DFT results

Within r2SCAN+U, Co3Mn4O8 (space group R-3m) is found to have a highest magnetic moment on any atom of 4.23 μB, a volume magnetization μ0M of 0.65 T and an energetic preference for ferromagnetism over the lowest-lying alternative ordering of -55 meV per magnetic atom.
Within r2SCAN+U, CrNiLa2O6 (space group P21/c) is found to have a magnetic moment of 0.40 μB/atom.
Within PBE, AlTi3N (space group Pm-3m) is found to have a bulk modulus of 163 GPa.
Cr2F7 (space group P-1) was studied in r²SCAN, where its volume per atom equals 11.4 A^3/atom.
CrNaB2O5 (space group P-1) was studied in r2SCAN+U, where its mass per unit volume equals 3.20 g/cm³ and its decomposition energy (negative if stable) equals 108 meV atom⁻¹.
V2CuNaO6 (space group R-3) was studied in r²SCAN, where its E_form equals -2.18 eV per atom.
Be5Al3B4 (space group I-42m) was studied in PBE, where its mass per unit volume equals 2.42 g/cm³, its energy of cohesion equals 4.53 eV per atom and its DOS(EF) equals 0.13 per eV per atom.
Within r²SCAN, CuCsSO4 (space group F-43m) is found to have an E_form of -1.44 eV per atom.
Within r2SCAN+rVV10, PtRbCsC2 (space group P-3m1) is found to have a mass per unit volume of 5.35 g/cm³, a decomposition energy (negative if stable) of 8 meV atom⁻¹ and an energy of cohesion of 4.77 eV per atom.
Within HSEsol, Cu2CsBr3 (space group Cmcm) is found to have a volume per atom of 28.6 A^3/atom. In experiments on it, the volume is 29.52 Å³/atom (diffraction).
Within r²SCAN, InAl3O3N2 (space group P63mc) is found to have a volume per atom of 10.7 A^3/atom.
Within r2SCAN+U, V5F12 (space group C2/m) is found to have a calculated direct band gap of 0.15 eV.